Calculated properties

crystal  space group  case  functional  remark  result  measured
trigonal AgLi₄H₃  P3m1  -  vdW-DF3-opt2  -  density 2.85 g/cm³; energy above competing phases 38 meV/atom; states at Fermi level 0.11 per eV per atom  -
monoclinic LiO₂  C2/m  -  r2SCAN+rVV10  -  static dielectric constant 6  -
CaLa2AlN  P4/mmm  -  r2SCAN meta-GGA  -  volume 26 Å³/atom  -
Zn(CN)2  P-43m  -  r2SCAN meta-GGA  without LO-TO splitting  highest zone-center phonon 2285 cm-1  Zn(CN)2 (cubic, doubly interpenetrating diamondoid, Pn-3m): highest zone-centre phonon = 2218 cm⁻¹ (powder, infrared spectroscopy)
matlockite-type BaIF  P4/nmm  -  HSE06 hybrid DFT  -  formation energy -3.1 eV/atom  -
orthorhombic FeZrSi  Pnma  non-spin-polarized  r2SCAN meta-GGA  -  volume 15 Å³/atom  -
tetragonal HgHf  P4/mmm  -  r2SCAN meta-GGA  -  volume 21 Å³/atom  -
(NS2)(AsF6)  C2/m  -  BSE on r2SCAN  -  linear dichroism of the F K edge 2.671 Mb; depth of the F K edge's first peak under the conduction band by the Bethe-Salpeter equation 1.6 eV  -
LaAc2Bi3Te2  I4/mmm  -  DFT (PBEsol)  -  magnetic moment 0.0 μB/atom  -
orthorhombic V₃B₃C  Cmcm  -  r2SCAN meta-GGA  -  magnetic moment 0.0 μB/atom  -
BeTeO4  C2221  -  r2SCAN meta-GGA  -  magnetic moment 0.0 μB/atom  -
CaZnI  P-3m1  -  r2SCAN+rVV10, from the optical spectrum  -  plasma energy of the free electrons 3.57 eV  -
cubic Hg₂BaK  Fm3̄m  -  anisotropic Eliashberg theory in PBEsol  -  superconducting temperature by anisotropic Eliashberg theory 2.1 K  -
monoclinic WTa₂Bi₂K₂O₁₂  Pc  -  HSE06 hybrid DFT  -  calculated band gap 2.5 eV  -
hexagonal BiSnK  P6₃mc  -  r2SCAN+rVV10  -  formation energy -0.3 eV/atom  -
rhombohedral BiY₂I  R3̄m  -  r2SCAN meta-GGA  -  formation energy -0.9 eV/atom  -